First-principles data

With r²SCAN, we obtain for CsGeH [No. 11] an average volume per atom of 28.3 Å³ per atom.
With rVV10, we obtain for CH₃N₃O₂Se [No. 2] an average volume per atom of 11.8 Å³ per atom.
With BEEF-vdW, we obtain for VO2 [Fm-3m] an average volume per atom of 9.0 Å³ per atom. Experiment gives VO2 (P21/c) a volume of 9.79 Å³/atom (diffraction).
Calculations on GaAlCu₃NiHf₂ [No. 156] ((0001)-plane biaxial strain: +1.5%) with PET-OMat-S (machine-learned potential) yield an average volume per atom of 15.3 Å³ per atom.
Calculations on C4H6N6O3 [C2/c] (at 1 GPa) with r2SCAN+D3(BJ)-ATM yield an average volume per atom of 8.9 Å³ per atom. Experiment gives C4H6N6O3 (C2/c) at ambient pressure a volume of 9.76 Å³/atom (100 K, diffraction).
Calculations on Al₆CuAgIr₂ [No. 156] with PBEsol yield an average volume per atom of 15.7 Å³ per atom.
Calculations on LaF3 [P63/mmc] with PBEsol yield an average volume per atom of 13.5 Å³ per atom. Experimentally, LaF3 (P63/mmc) has a volume of 13.70 Å³/atom (diffraction).
Calculations on ordered BeBr₁.₅I₀.₅ [No. 8] with r2SCAN+D3(BJ) yield an average volume per atom of 29.0 Å³ per atom.
Calculations on D03 AlFe₃ ((111)-plane biaxial strain: -2%) with SCAN+rVV10 (remark: doubtful) yield an average volume per atom of 11.5 Å³ per atom.
Calculations on WY₆O₁₂ [No. 148] with PET-OMAD-S (machine-learned potential) yield an average volume per atom of 13.3 Å³ per atom. When WY6O12 (R-3) is measured, the volume is 13.48 Å³/atom (diffraction).
With PBEsol, we obtain for WAlF6 [Fm-3m] an average volume per atom of 14.3 Å³ per atom.
With PBEsol, we obtain for Pt₃MnY₂Si₄ [No. 115] an average volume per atom of 16.4 Å³ per atom.
Calculations on ZrPt7 [Fm-3m] (+3% uniaxial strain along [111]) with GFN1-xTB (tight binding) yield an average volume per atom of 18.2 Å³ per atom.
Calculations on GePb8C3 [P3m1] (+0.5% biaxial strain in the (0001) plane) with rev-vdW-DF2 yield an average volume per atom of 26.7 Å³ per atom.
With GFN1-xTB (tight binding), we obtain for GeSi₅ [No. 13] an average volume per atom of 22.4 Å³ per atom.
With HSE06, we obtain for GaZn₃Pd₂Sc₃ [No. 174] an average volume per atom of 17.5 Å³ per atom.
Calculations on β-ZrNBr with MACE-MPA-0+D3(BJ) (machine-learned potential) yield an average volume per atom of 19.3 Å³ per atom. As measured, ZrNBr (Pmmn) has a volume of 21.37 Å³/atom (diffraction).
With r²SCAN, we obtain for YGa₂ScN₄ [No. 25] an average volume per atom of 13.8 Å³ per atom.
Calculations on Ti₄Si₃O [No. 65] with r²SCAN yield an average volume per atom of 14.8 Å³ per atom.
With BEEF-vdW, we obtain for Co3Si [P63/mmc] (+1% uniaxial strain along [0001]) an average volume per atom of 10.6 Å³ per atom.
With SOGGA11, we obtain for AlB2-type VB₂ [No. 191] an average volume per atom of 8.2 Å³ per atom. Experimentally, VB2 (P6/mmm) has a volume of 7.93 Å³/atom (295 K, diffraction).
With PBEsol, we obtain for InLi₆Ba₂ [No. 164] an average volume per atom of 27.7 Å³ per atom.
With r2SCAN+D3(BJ), we obtain for HfTe₂ [No. 186] an average volume per atom of 31.2 Å³ per atom.
With PBEsol, we obtain for Zr2Si [I4/mcm] an average volume per atom of 18.8 Å³ per atom. When Zr2Si (I4/mcm) is measured, the volume is 19.29 Å³/atom (diffraction).